First-principles data

compound	symmetry	system	theory	result	measured
GaAl2N3	P3m1, #156	+3% equibiaxial strain in (0001)	DFT (PBE)	energy relative to the unstrained structure 26.18 meV per atom; average in-plane stress (σ_xx + σ_yy)/2 (tensile > 0) 12.16 GPa	-
hexagonal trilithium antimonide	-	-	PBE+D3(BJ)	calculated lowest direct bandgap 1.950 eV	Li3Sb (Fm-3m): smallest direct gap 3.1 eV (film, optical)
Re2SeTe3	P3m1, #156	-	r2SCAN+rVV10	density of states within about 0.2 eV of the Fermi energy 0.454 states/eV per atom; spin polarisation near the Fermi level 66.50 %; largest single-site spin moment (m_max) 1.013 μB	-
wurtzite cadmium(II) telluride	P63mc, #186	-	HSE06@PBE	calculated E_g 1.50 eV	CdTe (P63mc): band gap 1.47 eV (film, UV-Vis absorption)
elemental selenium	Pbam, #55	-	DFT (PBE)	average volume per atom 25.7 A^3/atom	Se (P21/c): volume 30.13 Å³/atom (diffraction)
P	-	sheet	HSE06@PBE	calculated E_g 2.66 eV	-
TiTaRu2	P4/mmm, #123	-2% equibiaxial strain in (110)	PET-MAD-S 1.6 (machine-learned potential)	average volume per atom 14.9 A^3/atom	-
La2ScAlO6	I4/m, #87	-	DFT (PBE)	harmonic average of the effective mass of holes over crystal directions 1.070 mₑ	-